Calculations on tetragonal MgSc$_{2}$Ga$_{2}$ (#127) (+1% biaxial strain parallel to (001)) with r²SCAN yield a volume of 20.0 Å³/atom. In experiments on unstrained MgSc2Ga2 (P4/mbm), the volume is 20.07 Å³/atom (293 K, diffraction).
Calculations on orthorhombic Sn$_{4}$SSe$_{2}$Te (#25) (-2% biaxial strain parallel to (001)) with PET-MAD-S 1.6 (machine-learned potential) yield a volume of 28.1 Å³/atom.
Calculations on orthorhombic ordered Hf$_{0.75}$Zr$_{0.25}$O$_{2}$ (#65) (under 5 GPa) with r²SCAN yield a volume of 10.5 Å³/atom.
Calculations on orthorhombic Fe$_{6}$CoPd (#38) with EAM (force field) yield a volume of 11.9 Å³/atom.
Calculations on InGaAl2O6 (R3, rhombohedral) with PBE yield a volume of 10.0 Å³/atom.
With r²SCAN, we obtain for Z phase (NbCrN) (-0.5% biaxial strain parallel to (001)) a volume of 11.0 Å³/atom. As measured, unstrained NbCrN (P4/nmm) has a volume of 11.36 Å³/atom (diffraction).
With LDA, we obtain for trigonal GeGa$_{4}$Te$_{7}$ (#164) a volume of 24.9 Å³/atom.
Calculations on rhombohedral ScBi$_{2}$TiO$_{6}$ (#146) with SevenNet-l3i5 (machine-learned potential) yield a volume of 13.4 Å³/atom.
With vdW-DF2, we obtain for InGa3O6 (Cm) a volume of 13.1 Å³/atom.
With PBE+D3(BJ), we obtain for wurtzite InAs (#186) a volume of 28.4 Å³/atom. When InAs (F-43m) is measured, the volume is 27.79 Å³/atom (diffraction).
Calculations on tetragonal ordered Hf$_{0.25}$Ti$_{0.75}$O$_{2}$ (#111) with PBEsol yield a volume of 10.0 Å³/atom.
Calculations on trigonal ordered Ta$_{0.25}$Nb$_{0.75}$N (#156) (under 9 GPa) with LDA yield a volume of 10.2 Å³/atom.
Calculations on B2 ZrRu (#221) with PET-OMat-S (machine-learned potential) yield a volume of 17.5 Å³/atom. Experimentally, it has a volume of 17.21 Å³/atom (diffraction).
Calculations on orthorhombic CaSrHf$_{2}$O$_{6}$ (#38) with PBEsol yield a volume of 13.7 Å³/atom.
Calculations on B2 ZnCu with PBE yield a volume of 12.9 Å³/atom. In the lab, ZnCu (Pm-3m) shows a volume of 12.77 Å³/atom (diffraction).
With PBE+D3(BJ), we obtain for AuCuSn2 (P-31m) (-1.2% uniaxial strain along [1-100]) a volume of 21.0 Å³/atom.